Computed values

PtCoRuSi6 (P-3m1), P-3m1 order with 0% unlike pairs
functional: PBEsol
density: 6.724 g/cm³
mean distance to the nearest neighbour: 2.351 Å
lattice constant a: 3.833 Å
lattice constant c: 20.32 Å

TaAlO4 (I4_1md)
functional: PBEsol
formation energy: -2.99 eV per atom

SnSi5C6 (P3m1), -0.8% biaxial strain in the (0001) plane
functional: PBE
lattice constant a: 3.151 Å
lattice constant c: 15.71 Å
density: 4.072 g/cm³
mean distance to the nearest neighbour: 1.904 Å
shortest distance from Si to its first shell of neighbours: 1.853 Å
longest distance from Si to its first shell of neighbours: 1.925 Å

TaNbCN (P3m1), +2.4% biaxial strain in the (0001) plane, other dimensions held
functional: PBE
density of states within about 0.2 eV of the Fermi level: 0.670 states/eV per atom
energy relative to the unstrained cell: 18.81 meV/atom
mean in-plane stress, positive in tension: 9.149 GPa

Hf2CaPbO6 (P4/mmm), at 3 GPa
functional: HSE06@PBE
computed smallest direct gap: 4.642 eV

delafossite CoPdO2 (R-3m)
functional: PBEsol
remark: doubtful
lattice constant c: 17.63 Å
experiment: a = 2.83, c = 17.73 Å (3R delafossite, 300 K)

Li4ZrTiSi2O10 (P4mm), +2.4% biaxial strain in the (001) plane, other dimensions held
functional: LAK
hole mass (harmonic mean over directions): 1.636 m_e
energy relative to the unstrained cell: 10.98 meV/atom
mean in-plane stress, positive in tension: 7.138 GPa

Sr2TiSnO6 (I4/m), +2.4% biaxial strain in the (001) plane
functional: MACE-MPA-0 (machine-learned potential)
energy relative to the unstrained cell: 11.96 meV/atom
mean in-plane stress, positive in tension: 5.963 GPa